Simulation summary

We ran WC on HfSiC2 [P63mc, hexagonal] and found that its hole eff. mass (directional harmonic avg.) is 0.373 m₀.
We ran PBEsol on LuIn2GaO6 (lutetium indium gallium oxide) [R3, rhombohedral] (remark: doubtful) and found that its hole eff. mass (directional harmonic avg.) is 2.345 m₀.
We ran PBEsol on Pb3HfTi2O9 (lead hafnium titanium oxide) [Cmmm, orthorhombic] (at p = 8 GPa) and found that its hole eff. mass (directional harmonic avg.) is 0.420 m₀.
We ran WC on delafossite CuAlO2 [R-3m] (-0.8% biaxial strain in the (0001) plane) (remark: doubtful) and found that its hole eff. mass (directional harmonic avg.) is 1.101 m₀. When unstrained CuAlO2 (delafossite 3R, R-3m) is measured, the hole mass is 0.9 m_e (single crystal, in the basal plane, 300 K, ARPES).
We ran PBE on CeBaNCl3 [Ima2, orthorhombic] (remark: doubtful) and found that its hole eff. mass (directional harmonic avg.) is 2.813 m₀.
We ran PBE on VTaLiNaO6 [R3, rhombohedral] (-1.2% equibiaxial strain in (11-20)) and found that its hole eff. mass (directional harmonic avg.) is 3.228 m₀.
When rutile HfO2 [P42/mnm] is calculated with PBE, the hole eff. mass (directional harmonic avg.) is 2.056 m₀, the polycrystalline shear modulus in the Voigt-Reuss-Hill approximation is 104.4 GPa, the polycrystalline Young's modulus (Hill) is 269.3 GPa, the C11 is 269.1 GPa and the C12 is 183.8 GPa. In the lab, HfO2 (P21/c) shows a shear modulus of 109.2 GPa (powder, sonic resonance at room temperature). In the lab, HfO2 (monoclinic, P21/c) shows a Young's modulus of 240 GPa (298 K).
When α-Sr3P2O8 [R-3m] (+1% uniaxial strain along [11-20]) is calculated with WC, the hole eff. mass (directional harmonic avg.) is 1.859 m₀, the strain energy is 0.517 meV/atom and the σ (uniaxial, tension positive) is 1.285 GPa.